First-principles data

1. TaVO₅ (#62): HSE06 computed largest gap near E_F 3.433 eV, computed E_gap (HOMO-LUMO) 3.433 eV
2. W₃MoS₈ (#187), Va_S⁰ defect (site 1 of 4), periodic cell with 48 atoms: HSE06@PBE computed largest gap near E_F 0.919 eV, computed E_gap (HOMO-LUMO) 0.919 eV; vs experiment: Mo0.25W0.75S2 (alloy, P63/mmc): band gap 2.27 eV (1 layer, 300 K, scanning tunnelling spectroscopy)
3. CsMo₃Se₃ (#176): HSE06 computed largest gap near E_F 0.478 eV, computed E_gap (HOMO-LUMO) 0.478 eV
4. Sb₄Se₃Te₃ (#1), Te_Se⁰ defect (site 2 of 3), periodic cell with 30 atoms: r²SCAN0 computed largest gap near E_F 1.230 eV, computed E_gap (HOMO-LUMO) 1.230 eV; vs experiment: undoped Sb2Se1.5Te1.5 (alloy): optical gap 0.09 eV (optical properties)
5. half-Heusler ZrPtSn, Ga_Sn defect, 1 out of 16: LDA computed largest gap near E_F 1.004 eV, computed E_gap (HOMO-LUMO) 0.000 eV
6. AlBN2 (Pm): HSE06@PBE computed largest gap near E_F 2.694 eV, computed E_gap (HOMO-LUMO) 2.694 eV
7. zinc metasilicate (#44), Va_Zn⁰ defect, periodic cell with 30 atoms: HSEsol computed largest gap near E_F 3.739 eV, computed E_gap (HOMO-LUMO) 0.091 eV, total spin magnetic moment of the cell 2 μB, maximum local spin moment 0.416 μB
8. Al₆As₄SbP (#21), Va_Al⁰ defect (next to 4 As), periodic cell with 24 atoms: LDA computed largest gap near E_F 0.719 eV, computed E_gap (HOMO-LUMO) 0.000 eV
9. zinc-blende ZnTe: HSE06@PBE computed largest gap near E_F 2.164 eV, computed E_gap (HOMO-LUMO) 2.164 eV; vs experiment: band gap 2.26 eV (cubic, 300 K)
10. Cd₅Zn₃S₄Se₄ (#8): r²SCAN computed largest gap near E_F 1.230 eV, computed E_gap (HOMO-LUMO) 1.230 eV
11. WSSe, I_S defect in a sheet, 1 out of 12: r²SCAN computed largest gap near E_F 1.625 eV, computed E_gap (HOMO-LUMO) 0.000 eV
12. Ba₂BiTaO₆ (#6), Oᵢ⁰ defect, periodic cell with 30 atoms: PBE computed largest gap near E_F 1.424 eV, computed E_gap (HOMO-LUMO) 0.890 eV; vs experiment: Ba2BiTaO6 (R-3): band gap 3.2 eV (film, 40 nm, optical absorption)
13. InGaSe₂ (#156), Al_Ga defect (site 2 of 2), 1 out of 8: HSE06@PBE computed largest gap near E_F 1.046 eV, computed E_gap (HOMO-LUMO) 1.046 eV
14. fluorite calcium difluoride, S_F defect, 1 out of 32: PBE+D3 computed largest gap near E_F 4.859 eV, computed E_gap (HOMO-LUMO) 0.000 eV; vs experiment: undoped CaF2 (Fm-3m): band gap 11.8 eV
15. willemite-II trisilicon tetranitride (#220), C_N defect, 6.25% C substitution: revPBE+D3(BJ) computed largest gap near E_F 2.288 eV, computed E_gap (HOMO-LUMO) 1.148 eV; vs experiment: undoped Si3N4 (amorphous): band gap 5.0 eV (approximate value)
16. InGa3Al2N6 (P3m1): PBE computed largest gap near E_F 1.073 eV, computed E_gap (HOMO-LUMO) 1.073 eV